Calculated properties

PBE predicts that NiZnO2 (P1) has a V/N of 11.5 Å^3/atom.

PET-OMat-S (machine-learned potential) gives Au2PbS3 (Cc) (-0.5% [010] uniaxial strain) (remark: doubtful) a V/N of 35.4 Å^3/atom.

GFN1-xTB (tight binding) predicts that Ge3Si5 (Cmm2) (+0.8% [010] uniaxial strain) has a V/N of 22.9 Å^3/atom.

PBE+D3(BJ)-ATM gives rutile GeO2 (P42/mnm) (+1% biaxial strain in the (001) plane) a V/N of 9.7 Å^3/atom. In experiments on unstrained GeO2 (P42/mnm), the volume is 9.22 Å³/atom (diffraction).

EAM (force field) predicts that MoPb2 (P6_422) (-1.5% [1-100] uniaxial strain) has a V/N of 25.4 Å^3/atom.

r2SCAN predicts that LaAu2Si2 (I4/mmm) (-1.5% equibiaxial strain in (001)) has a V/N of 19.2 Å^3/atom. In the lab, unstrained LaAu2Si2 (I4/mmm) shows a volume of 19.15 Å³/atom (diffraction).

PET-OMat-S (machine-learned potential) predicts that K3TeF (Pm-3m) has a V/N of 30.3 Å^3/atom.

r2SCAN gives ScBiAl2O6 (P-3m1) a V/N of 11.5 Å^3/atom.

rigid-ion Morse (force field) predicts that GeSiO4 (P321) (+2% uniaxial strain along [0001]) has a V/N of 18.3 Å^3/atom.

PBE gives PdRuNi2Ge2Si2 (Pm) (at 5 GPa) a V/N of 13.6 Å^3/atom.

PET-OMAD-S (machine-learned potential) gives AlBN2 (R3m) a V/N of 8.2 Å^3/atom.

LDA predicts that PbSiF6 (R-3) (-1% equibiaxial strain in (10-10)) has a V/N of 12.4 Å^3/atom.